Computed values

[SevenNet-l3i5 (machine-learned potential)] PdAgCu in P3m1 (remark: without LO-TO splitting): highest phonon wavenumber at q = 0 (without LO–TO splitting) = 205 cm^-1
[GGA-PBEsol] LiBiF₆ in P312 (remark: without LO-TO splitting): highest phonon wavenumber at q = 0 (without LO–TO splitting) = 536 cm^-1
[r2SCAN meta-GGA] LaIrZn in P-6m2, +2.4% uniaxial strain along [1-100] (remark: without LO-TO splitting): highest phonon wavenumber at q = 0 (without LO–TO splitting) = 224 cm^-1
[GGA-PBEsol] NbCo₃Al₂ in P4/mmm, under 20 GPa (remark: without LO-TO splitting): highest phonon wavenumber at q = 0 (without LO–TO splitting) = 441 cm^-1
[PET-OMAD-S (machine-learned potential)] K₂AuP in Cmcm (remark: without LO-TO splitting): highest phonon wavenumber at q = 0 (without LO–TO splitting) = 315 cm^-1
[r2SCAN meta-GGA] HfPtSi in P-62m (remark: without LO-TO splitting): highest phonon wavenumber at q = 0 (without LO–TO splitting) = 385 cm^-1
[HSE06 hybrid DFT] LiThNSe in R3̄m (remark: without LO-TO splitting): highest phonon wavenumber at q = 0 (without LO–TO splitting) = 578 cm^-1
[GGA-PBEsol] Au2CuAl in Cmmm (remark: doubtful: it relaxed to a cell whose proportions differ from the given one's by over 8%; without LO-TO splitting): highest phonon wavenumber at q = 0 (without LO–TO splitting) = 227 cm^-1
[PET-OMat-S (machine-learned potential)] TiPd2In in Fm-3m (remark: without LO-TO splitting): highest phonon wavenumber at q = 0 (without LO–TO splitting) = 173 cm^-1
[r2SCAN meta-GGA] NaFeO₃ in R3̄ (remark: without LO-TO splitting): highest phonon wavenumber at q = 0 (without LO–TO splitting) = 673 cm^-1
[GGA-PBEsol] LiRuF₆ in P312 (remark: without LO-TO splitting): highest phonon wavenumber at q = 0 (without LO–TO splitting) = 641 cm^-1
[r2SCAN meta-GGA] SrGeP₂O₈ in C2/m, -1% uniaxial strain parallel to [010] (remark: without LO-TO splitting): highest phonon wavenumber at q = 0 (without LO–TO splitting) = 1212 cm^-1
[HSE06+D3] 2H-SnS2 in P-3m1 (remark: without LO-TO splitting): highest phonon wavenumber at q = 0 (without LO–TO splitting) = 354 cm^-1 [experiment: highest zone-centre phonon 339 cm⁻¹ (single crystal, room-temperature far-infrared reflectivity)]
[r2SCAN meta-GGA] Au₃TaSe₂Te₂ in Cmm2 (remark: without LO-TO splitting): highest phonon wavenumber at q = 0 (without LO–TO splitting) = 245 cm^-1
[HSE06 hybrid DFT] MoRh3Ga2 in P4/mmm (remark: without LO-TO splitting): highest phonon wavenumber at q = 0 (without LO–TO splitting) = 256 cm^-1
[HSE06 hybrid DFT] BaSnN₂ in P4/nmm (remark: without LO-TO splitting): highest phonon wavenumber at q = 0 (without LO–TO splitting) = 654 cm^-1